{"formula": "Sr2SnO4", "sg": "Cmce", "xc": "HSE06", "calculated lowest direct band-gap energy E_dir [eV]": 4.813, "experiment": "optical gap 4.6 eV (roughly, at an unstated temperature, by optical absorption)"}
{"formula": "NbCr₂C₂", "sg": "R3̄m", "case": "uniaxial strain ∥ [11̄00]: +1.5%", "xc": "r2SCAN+SOC", "density of states within about 0.2 eV of the Fermi energy [states/eV per atom]": 0.914, "strain energy per atom [meV per atom]": 2.537}
{"formula": "MoAl", "sg": "Cm", "xc": "r2SCAN+rVV10", "remark": "doubtful: it includes the strain energy of another functional's geometry", "ΔHf [eV per atom]": -0.16}
{"formula": "Na₆S₂Se", "sg": "I4/mmm", "xc": "r2SCAN", "CBM effective mass [m_0]": 0.30}
{"formula": "Pt", "sg": "Cmcm", "xc": "PBEsol", "volumetric mass density [g/cm3]": 21.41, "nearest-neighbor distance averaged over all atoms [Å]": 2.718, "lattice constant a [Å]": 2.718, "b lattice parameter [Å]": 4.727, "c-axis length [Å]": 4.710, "avg. NN distance at the Pt site (12 neighbors) [Å]": 2.779, "experiment": "Pt (native platinum, Fm-3m): density 21.45 g/cm³"}
{"formula": "ZrGaAl₂", "sg": "I4/mmm", "xc": "vdW-DF3-opt1", "density of states within about 0.2 eV of the Fermi energy [states/eV per atom]": 0.309, "average electron speed at the Fermi level [10⁵ m/s]": 6.709, "G_Hill [GPa]": 80.92, "Young's modulus (Voigt–Reuss–Hill average) [GPa]": 193.9, "C11 [GPa]": 190.1, "C12 [GPa]": 103.6}
{"formula": "In₄Al₂As₃P₃", "sg": "P3m1", "xc": "vdW-DF3-opt2", "remark": "doubtful: it includes the strain energy of another functional's geometry", "ΔHf [eV per atom]": -0.29}
{"formula": "InGaAl₂Sb₄", "sg": "P4̄2m", "xc": "PET-OMat-S+D3(BJ) (machine-learned potential)", "C44 [GPa]": 32.94, "Poisson's ratio (Voigt–Reuss–Hill average)": 0.282, "theoretical Vickers hardness (Hv, empirical model) [GPa]": 3.727, "longitudinal sound speed in the polycrystalline material [km/s]": 4.054, "transverse acoustic velocity vT in polycrystalline form [km/s]": 2.233, "θD from the mean sound velocity [K]": 237.3}
{"formula": "Zn₂LaInSi", "sg": "I4mm", "xc": "r2SCAN", "ΔHf [eV per atom]": -0.43}
{"formula": "Tl2CdZnF6", "sg": "P4/mmm", "xc": "optB88-vdW", "remark": "without LO-TO splitting", "top zone-centre optical mode [cm-1]": 505}
{"formula": "Ca₂LaTaO₆", "sg": "C2/m", "xc": "r2SCAN+D3(BJ)-ATM", "minimum optical phonon frequency ω_min at the Γ point (imaginary modes negative) [cm-1]": -45.62, "ε∞ (isotropic average)": 4.121, "orientationally averaged refractive index in the long-wavelength limit": 2.030}
{"formula": "LiScAuAl", "sg": "F4̄3m", "xc": "r2SCAN", "volume [A^3/atom]": 16.4}